DFT results

Ba4BiI5 in No. 71; WC (remark: doubtful: the differences between the cells may be largely numerical noise or rounding); theoretical E_g^dir 1.623 eV
Ba4CuAuBi2 in No. 123; BEEF-vdW; theoretical E_g^dir 0.763 eV
arsenic pentachloride in No. 14, at the lattice parameters of SbCl5; GW (G₀W₀@PBE); theoretical E_g^dir 3.537 eV
N-niobium pentoxide; r2SCAN meta-GGA; theoretical E_g^dir 2.573 eV [measured: Nb2O5 (orthorhombic T-phase, Pbam): band gap 3.42 eV (powder, UV-vis spectroscopy)]
HfTiS3Se in No. 6, biaxially strained by +1.5% in the (100) plane, cell otherwise fixed; OFR2; theoretical E_g^dir 0.486 eV
HfAl2F8 in No. 12, -2% (010) biaxial strain; HSE06 hybrid DFT; theoretical E_g^dir 4.051 eV; hole conductivity effective mass (directional harmonic mean) 2.069 m_0; strain energy 7.183 meV/atom; average in-plane stress (tensile positive) -3.974 GPa
Ca3CdNb2O9 in P-3m1, on the lattice of Ca3FeNb2O9; AM05; theoretical E_g^dir 2.766 eV
GaSCl in P21/m; RS-DDH; theoretical E_g^dir 5.102 eV
YSc6InN8 in C2/m, +3% biaxial strain in the (001) plane; PBE0; theoretical E_g^dir 2.151 eV
CaIn2SiO6 in No. 9, biaxially strained by -3.6% in the (001) plane, cell otherwise fixed; r2SCAN meta-GGA; theoretical E_g^dir 3.066 eV
Y2Si2O7 in P21/m, +4.5% shear strain between [001] and [010]; HSE06 hybrid DFT; theoretical E_g^dir 7.149 eV
Cd2Hg3ZnSe6 in No. 8, at 4 GPa; HSE06 hybrid DFT; theoretical E_g^dir 0.783 eV
Sn4GeTe5 in I4, +3% biaxial strain in the (001) plane, other dimensions held; HSE06 hybrid DFT; theoretical E_g^dir 0.879 eV
InGaO3 in No. 169, ε_[0001] = -2%, uniaxial; HSE06 hybrid DFT; theoretical E_g^dir 3.666 eV; strain energy 1.664 meV/atom; applied uniaxial stress (σ > 0 for tension) -1.614 GPa [measured: unstrained InGaO3 (β-Ga2O3 type, C2/m): band gap 3.3 eV (approximate)]
zinc zirconate in No. 161, at the lattice parameters of ZnTiO3; HSE06 hybrid DFT; theoretical E_g^dir 6.185 eV
MgCdHg2Se4 in P-1, +2.4% biaxial strain in the (010) plane, other dimensions held; LC-ωPBE; theoretical E_g^dir 6.691 eV
Ag2SnSe2Te in No. 36, at 0.5 GPa; r²SCANh; theoretical E_g^dir 0.691 eV
Si3As4 in P-43m, -3% uniaxial strain along [111]; PBE0; theoretical E_g^dir 1.454 eV
C8H4N2Se2 in No. 14; r²SCAN+rVV10; theoretical E_g^dir 3.035 eV
Li2CuPS4 in No. 121; PBEsol0; theoretical E_g^dir 3.752 eV
antiperovskite Ca3SnO in Pm-3m; GW (G₀W₀@r²SCAN); theoretical E_g^dir 0.791 eV
dimorphite (tetraarsenic trisulfide), biaxially strained by +1% in the (001) plane, cell otherwise fixed; rev-vdW-DF2; theoretical E_g^dir 1.713 eV
BeHg4Te5 in I-4, +2.4% biaxial strain in the (001) plane, other dimensions held; r2SCAN meta-GGA (remark: doubtful: the gap is so narrow that the bands may be crossed or inverted); theoretical E_g^dir 0.064 eV
Y3Lu3Ta2O14 in No. 5; HSE06@PBE; theoretical E_g^dir 5.716 eV